With PBEsol, we obtain for PdAu in R-3m (+0.5% biaxial strain in the (0001) plane) a perpendicular strain ε_⊥ along the (0001) normal of -0.529 %.

With PBEsol, we obtain for RuFe2Pt in P4/mmm, no. 123 (+0.8% uniaxial strain along [110]) a volume per atom of 12.8 Å^3/atom.

With PBE, we obtain for BaNaAgSnSe4 in C2 (remark: without LO-TO splitting) a top zone-centre optical mode of 221 cm⁻¹.

With PBE+D3(BJ), we obtain for InBNAs in P-6m2 (remark: doubtful) a Hill-averaged shear modulus G_H of 29.92 GPa, a Young's modulus E in the Hill approximation of 77.87 GPa, a C11 of 308.6 GPa, a C12 of 150.3 GPa, a C13 of 4.06 GPa and a C33 of 25.95 GPa.

With PBEsol, we obtain for ScInN2 in R-3m, no. 166 (remark: without LO-TO splitting) a top zone-centre optical mode of 581 cm⁻¹.

Calculations on TaGeSi in I4mm, no. 107 with PBE yield an enthalpy of formation of -0.27 eV per atom.

Calculations on Sr2HfTiO6 in P4/mmm, no. 123 (+3% biaxial strain in the (001) plane) with MACE-MPA-0 (machine-learned potential) yield a volume per atom of 13.8 Å^3/atom.

Calculations on RbZnCO3F in P-6m2 with LDA yield an electron band mass of 0.38 m_0.

Calculations on a two-dimensional (2D) nanosheet of TiS2 (on the lattice of TiSe2) with rSCAN yield a conduction band minimum below the vacuum level of 5.80 eV.

Calculations on CdZnS2 in P-4m2, no. 115 (-1% uniaxial strain along [110]) with PBEsol yield an electron band mass of 0.15 m_0.

With r2SCAN, we obtain for Sr2Pt2Cd in Immm a distance from Pt to its farthest first-shell neighbor of 2.804 angstrom.

Calculations on Li2ScTaSe4 in P2/m with PET-OMAD-S (machine-learned potential) (remark: without LO-TO splitting) yield a top zone-centre optical mode of 335 cm⁻¹.

With mBJ, we obtain for CaLaScO4 in I4mm, no. 107 (remark: doubtful) a directionally averaged hole effective mass (harmonic mean) of 1.512 m_0.

With PBEsol, we obtain for CGeSi4 in Imm2, no. 44 (-1.5% uniaxial strain along [100]) a distance from Ge to its farthest first-shell neighbor of 2.327 angstrom and a mean transverse strain ε_trans of 0.396 %.

With PBE, we obtain for ZrN in P63/mmc, no. 194 (remark: doubtful) an average v_F of 4.586 10⁵ m/s.

With PBEsol, we obtain for TiMo in Pm-3m, no. 221 a volume per atom of 15.3 Å^3/atom.

With LDA, we obtain for Al3B5N8 in Pmm2, no. 25 (at 2 GPa) (remark: doubtful) a directionally averaged hole effective mass (harmonic mean) of 1.400 m_0.

Calculations on In2PAs in Ima2, no. 46 with GFN1-xTB (tight binding) yield a Hill-averaged shear modulus G_H of 18.07 GPa, a Young's modulus E in the Hill approximation of 49.26 GPa, a highest zone-center phonon frequency of the computed cell of 328.7 cm⁻¹, a total energy with respect to the R3m-ordered phase of -2.199 meV atom⁻¹, a Voigt-Reuss-Hill Poisson ratio ν_VRH of 0.363 and a theoretical Vickers hardness (H_v, empirical model) of 2.729 GPa.

Calculations on Mg3ZnS3Se in Pmm2 with PW91 yield an electron band mass of 0.23 m_0.

With r2SCAN, we obtain for Ta6WB7 in C2/m, no. 12 an enthalpy of formation of -0.64 eV per atom.

With rev-vdW-DF2, we obtain for Te-I (remark: without LO-TO splitting) a top zone-centre optical mode of 122 cm⁻¹. When it is measured, the highest zone-centre phonon is 141 cm⁻¹ (Raman at room temperature).

Calculations on TaSbBr in P3m1, no. 156 with PBE+D3(BJ) yield a volume per atom of 22.9 Å^3/atom.

With PBE, we obtain for TiSi2O6 in C222, no. 21 (P2 order with 67% unlike pairs) (remark: doubtful: it includes the strain energy of another functional's geometry) a relative energy taking the C222 atomic ordering with 67% unlike-species pairs as zero of 5.273 meV atom⁻¹.

With TPSS, we obtain for TiMoC in P3m1 (-0.5% uniaxial strain along [0001]) a near-Fermi-level density of states (DOS, window half-width ≈ 0.2 eV) of 0.580 states/eV per atom and an average v_F of 2.108 10⁵ m/s.